Calculated properties

We ran PBEsol on Al2PAs (R3m, no. 160) (+1.2% (0001) biaxial strain) and found that its computed smallest direct gap is 1.998 eV.
When an isolated sheet of SnS2 (tin(IV) sulfide) is calculated with PBE, the computed smallest direct gap is 1.823 eV.
When PBr3 (phosphorus(III) bromide) (P63, no. 173) (-0.5% (0001) biaxial strain) is calculated with rev-vdW-DF2, the computed smallest direct gap is 2.879 eV.
Measurements on Ba2In2O5 (Ima2) find an optical gap of 2.94 eV (at an unstated temperature, by diffuse reflectance spectroscopy, on a polycrystal). When orthorhombic barium indium oxide (ε_[100] = +1%, uniaxial) is calculated with PBEsol, the computed smallest direct gap is 0.930 eV.
When Cd2ZnSTe2 (Imm2) (-1% biaxial strain in the (001) plane) is calculated with PBE+D3, the computed smallest direct gap is 0.507 eV.
When Al2GaIn2Sb5 (Cm, no. 8) is calculated with SCAN, the computed smallest direct gap is 0.503 eV.
We ran HSE06@PBE on an isolated sheet of ZrSnF6 (+0.5% equibiaxial in-plane strain) and found that its computed smallest direct gap is 6.554 eV.
When Zn3SSeTe (P3m1, no. 156) (+0.75% (0001) biaxial strain) is calculated with HSE06@PBE, the computed smallest direct gap is 1.117 eV.
We ran PBEsol on Ag3VO4 (silver orthovanadate) (C2/c, no. 15) (+1.5% (001) biaxial strain) and found that its computed smallest direct gap is 1.134 eV.
When Pb2AlNbO6 (P4/mmm) (+1% biaxial strain in the (001) plane) is calculated with PBEsol, the computed smallest direct gap is 0.704 eV.
When Ga2InN3 (P3m1, no. 156) is calculated with PBE0@PBE, the computed smallest direct gap is 1.884 eV.
In the lab, AlGaO3 (alloy, R-3c) shows a band gap of 6.45 eV (film, XPS energy-loss onset). When AlGaO3 (Imma, no. 74) (at p = 9 GPa) is calculated with SCAN, the computed smallest direct gap is 3.137 eV.
When zincblende beryllium sulphide is calculated with GW (G₀W₀@PBE), the computed smallest direct gap is 7.271 eV.
When Nb2ZnCdS7 (C2, no. 5) (+1.5% (001) biaxial strain) is calculated with optB88-vdW, the computed smallest direct gap is 0.727 eV.
We ran HSE06@PBE on Zr2SrBa3O8 (Amm2, no. 38) (ε_[001] = -1.5%, uniaxial) and found that its computed smallest direct gap is 5.023 eV.
Experimentally, unstrained GaP (F-43m) has a smallest direct gap of 2.76 eV (300 K). When zincblende gallium(III) phosphide (ε_[110] = +1%, uniaxial) is calculated with PBE0@PBE, the computed smallest direct gap is 3.364 eV.
We ran PBE on Ge3Si3N8 (P-6, no. 174) (-2.25% (0001) biaxial strain) and found that its computed smallest direct gap is 3.441 eV.
We ran LDA on Sn5SSeTe3 (I4mm, no. 107) (at the lattice parameters of Pb5SSeTe3) (remark: doubtful: the gap is so narrow that the bands may be crossed or inverted) and found that its computed smallest direct gap is 0.158 eV.
When MoAsF (R3m, no. 160) is calculated with r2SCAN, the computed smallest direct gap is 1.560 eV.
When an isolated sheet of GeSe (germanium monoselenide) (+1.5% equibiaxial in-plane strain) is calculated with HSE06@PBE, the computed smallest direct gap is 1.680 eV.
When MgCs2H2F2 (I4/mmm, no. 139) (ε_[001] = -1.5%, uniaxial) is calculated with HSE06@PBE, the computed smallest direct gap is 5.009 eV.
When AlBN2 (R3m) is calculated with GW (G₀W₀@PBE), the computed smallest direct gap is 5.504 eV.
We ran PBE on SnSi3C4 (P-43m) (+0.5% biaxial strain in the (111) plane) and found that its computed smallest direct gap is 1.762 eV.
Experimentally, unstrained MgTiO3 (R-3) has a band gap of 3.7 eV (298 K). We ran HSE06 on MgTiO3 (magnesium metatitanate) (R-3, no. 148) (at the lattice parameters of MgSnO3) and found that its computed smallest direct gap is 5.077 eV.
When LiAlH4 (I41/a) (-1% uniaxial strain along [001]) is calculated with PBE, the computed smallest direct gap is 3.993 eV.
We ran HSE06@PBE on ZnCdS2 (Cm, no. 8) and found that its computed smallest direct gap is 2.527 eV.
As measured, In0.5Ga1.5O3 (alloy, monoclinic beta-Ga2O3 type (dominant), C2/m) has a band gap of 4.55 eV (film). When Ga3InO6 (Cm, no. 8) (at p = 12 GPa) is calculated with PBEsol, the computed smallest direct gap is 2.132 eV.
Experimentally, ZnMgO2 (alloy, P63mc) has a band gap of 4.5 eV (film). When ZnMgO2 (P3m1, no. 156) (+1.5% biaxial strain parallel to (0001), zero out-of-plane strain) is calculated with GW (G₀W₀@PBE), the computed smallest direct gap is 3.281 eV.
When SiGe (P3m1, no. 156) is calculated with HSE06, the computed smallest direct gap is 0.993 eV.
We ran HSE06 on a sheet of WTeSe and found that its computed smallest direct gap is 1.689 eV.
When MgO (magnesia, Fm-3m) is measured, the band gap is 7.8 eV. When MgO (magnesia) (P42/mnm, no. 136) is calculated with GW (G₀W₀@PBE), the computed smallest direct gap is 5.702 eV.
When HfWO5 (I4mm) (at 3 GPa) is calculated with PW91, the computed smallest direct gap is 1.595 eV.